{"formula": "BaLaAl₈", "sg": "#65", "xc": "r²SCAN", "remark": "doubtful", "density of states within about 0.2 eV of the Fermi level [states/eV per atom]": 0.337}
{"formula": "ordered W₀.₅Mo₀.₅", "sg": "#67", "case": "+1.5% biaxial strain in the (001) plane, other dimensions held", "xc": "PBEsol", "density of states within about 0.2 eV of the Fermi level [states/eV per atom]": 0.552, "mean Fermi velocity [10⁵ m/s]": 7.257, "energy relative to the unstrained cell [meV/atom]": 13.28, "mean in-plane stress, positive in tension [GPa]": 9.637}
{"formula": "LiAgB2C2", "sg": "P-3m1", "xc": "r²SCAN", "density of states within about 0.2 eV of the Fermi level [states/eV per atom]": 0.047, "elastic constant C11 [GPa]": 584.7, "elastic constant C12 [GPa]": 121.4, "elastic constant C13 [GPa]": 32.41, "elastic constant C33 [GPa]": 202.3, "elastic constant C44 [GPa]": -69.58}
{"formula": "Mn₂SbPb", "sg": "#187", "xc": "r²SCAN", "density of states within about 0.2 eV of the Fermi level [states/eV per atom]": 0.370, "mean Fermi velocity [10⁵ m/s]": 6.843, "spin polarisation near the Fermi level [%]": 15.76, "largest spin moment on one atom [μB]": 3.731}
{"formula": "InAlAsSb", "sg": "P3m1", "xc": "LDA", "remark": "doubtful", "density of states within about 0.2 eV of the Fermi level [states/eV per atom]": 0.043}
{"formula": "CaPd₂As₂", "sg": "#139", "case": "+2% biaxial strain in the (001) plane", "xc": "PBEsol", "density of states within about 0.2 eV of the Fermi level [states/eV per atom]": 0.365, "energy relative to the unstrained cell [meV/atom]": 4.618, "mean in-plane stress, positive in tension [GPa]": 1.943}
{"formula": "CoFe", "sg": "#65", "case": "-3% biaxial strain in the (001) plane", "xc": "r²SCAN", "density of states within about 0.2 eV of the Fermi level [states/eV per atom]": 0.460, "mean Fermi velocity [10⁵ m/s]": 5.978, "spin polarisation near the Fermi level [%]": -45.81, "largest spin moment on one atom [μB]": 2.890, "measured": "unstrained Fe0.5Co0.5 (B2, Pm-3m): ordered moment = 3 μB (for Fe, ordered alloy, approximate value, polarised neutron diffraction)"}
{"formula": "Si₂CGe", "sg": "#25", "xc": "PBE", "density of states within about 0.2 eV of the Fermi level [states/eV per atom]": 0.128}
{"formula": "purple plague (AuAl₂)", "case": "+1.5% uniaxial strain along [001]", "xc": "PBEsol+SOC", "density of states within about 0.2 eV of the Fermi level [states/eV per atom]": 0.296, "mean Fermi velocity [10⁵ m/s]": 10.32}
{"formula": "MoP", "sg": "#187", "case": "-1% biaxial strain in the (0001) plane", "xc": "PBEsol", "density of states within about 0.2 eV of the Fermi level [states/eV per atom]": 0.366, "mean Fermi velocity [10⁵ m/s]": 6.536, "energy relative to the unstrained cell [meV/atom]": 3.775, "mean in-plane stress, positive in tension [GPa]": -4.053}
{"formula": "zinc-blende WN", "xc": "PBEsol", "density of states within about 0.2 eV of the Fermi level [states/eV per atom]": 0.917, "mean Fermi velocity [10⁵ m/s]": 4.706, "energy relative to the P63mc structure [meV/atom]": 472.0}
{"formula": "B3AlN2Sb2", "sg": "P3m1", "xc": "r²SCAN", "density of states within about 0.2 eV of the Fermi level [states/eV per atom]": 0.177}
{"formula": "TiNbCN", "sg": "#156", "case": "on the lattice of TiMoCN", "xc": "PBE", "density of states within about 0.2 eV of the Fermi level [states/eV per atom]": 0.533}
{"formula": "Hf2CO", "sg": "R-3m", "xc": "PBE", "density of states within about 0.2 eV of the Fermi level [states/eV per atom]": 0.261, "mean Fermi velocity [10⁵ m/s]": 6.839}
{"formula": "hexagonal close-packed Ir", "xc": "MS2", "density of states within about 0.2 eV of the Fermi level [states/eV per atom]": 1.135, "mean Fermi velocity [10⁵ m/s]": 5.565}
{"formula": "AlNbC2", "sg": "R-3m", "xc": "PBE", "density of states within about 0.2 eV of the Fermi level [states/eV per atom]": 0.185, "mean Fermi velocity [10⁵ m/s]": 6.733, "shear modulus (Hill average) [GPa]": 128.3, "Young's modulus (Hill average) [GPa]": 326.6, "elastic constant C11 [GPa]": 495.6, "elastic constant C12 [GPa]": 126.7}
{"formula": "AuAsPF", "sg": "#156", "xc": "optB88-vdW", "density of states within about 0.2 eV of the Fermi level [states/eV per atom]": 0.607, "mean Fermi velocity [10⁵ m/s]": 3.810}
{"formula": "L10 FePt", "sg": "#123", "xc": "LDA", "density of states within about 0.2 eV of the Fermi level [states/eV per atom]": 0.664, "mean Fermi velocity [10⁵ m/s]": 5.046, "spin polarisation near the Fermi level [%]": -36.40, "largest spin moment on one atom [μB]": 2.820, "measured": "ordered moment = 2.8 μB (for Fe, by neutron diffraction, on a bulk sample)"}
{"formula": "Nb2CSi", "sg": "R-3m", "case": "at 10 GPa", "xc": "optB86b-vdW", "density of states within about 0.2 eV of the Fermi level [states/eV per atom]": 0.657, "mean Fermi velocity [10⁵ m/s]": 4.698}
{"formula": "rock-salt TaC", "xc": "optB88-vdW", "density of states within about 0.2 eV of the Fermi level [states/eV per atom]": 0.327, "mean Fermi velocity [10⁵ m/s]": 9.288}
{"formula": "Ru₃Co₂Al₅", "sg": "#10", "case": "+1.5% uniaxial strain along [100]", "xc": "PW91", "density of states within about 0.2 eV of the Fermi level [states/eV per atom]": 0.613}
{"formula": "Hf₃Zr₂C₂N₃", "sg": "#160", "case": "+0.8% biaxial strain in the (0001) plane", "xc": "PBE", "density of states within about 0.2 eV of the Fermi level [states/eV per atom]": 0.241, "energy relative to the unstrained cell [meV/atom]": 2.400, "mean in-plane stress, positive in tension [GPa]": 4.043}
{"formula": "Cu₃F₂Br₄", "sg": "#139", "xc": "PBE", "density of states within about 0.2 eV of the Fermi level [states/eV per atom]": 0.664}
{"formula": "TaAs", "sg": "#187", "xc": "PBE+SOC", "density of states within about 0.2 eV of the Fermi level [states/eV per atom]": 0.126}
{"formula": "CoPdGe2", "sg": "P21", "xc": "r²SCAN", "density of states within about 0.2 eV of the Fermi level [states/eV per atom]": 0.471}
{"formula": "Co₂FeIn", "sg": "#225", "case": "on the lattice of Co2FeAl", "xc": "LAK", "remark": "doubtful", "density of states within about 0.2 eV of the Fermi level [states/eV per atom]": 0.346, "spin polarisation near the Fermi level [%]": -14.50}
{"formula": "TaCrAlC", "sg": "#186", "xc": "PBEsol", "density of states within about 0.2 eV of the Fermi level [states/eV per atom]": 0.545}
{"formula": "La₂Ni₂In", "sg": "#127", "case": "+3% shear strain between [110] and [001]", "xc": "r²SCAN", "density of states within about 0.2 eV of the Fermi level [states/eV per atom]": 0.664, "energy relative to the unstrained cell [meV/atom]": 2.337, "shear stress [GPa]": 1.107}
{"formula": "ScSbGe₂Te₂", "sg": "#99", "xc": "PW91", "density of states within about 0.2 eV of the Fermi level [states/eV per atom]": 0.485}
{"formula": "Sn2GePb", "sg": "P3m1", "xc": "LDA", "density of states within about 0.2 eV of the Fermi level [states/eV per atom]": 0.254, "mean Fermi velocity [10⁵ m/s]": 4.077}
{"formula": "ordered GaAs₀.₅Sb₀.₅", "sg": "#160", "xc": "PBE", "remark": "doubtful", "density of states within about 0.2 eV of the Fermi level [states/eV per atom]": 0.034}
{"formula": "TiNi3Si3Ge", "sg": "Pm", "case": "on the lattice of TiPt3Si3Ge", "xc": "PBE", "density of states within about 0.2 eV of the Fermi level [states/eV per atom]": 0.706}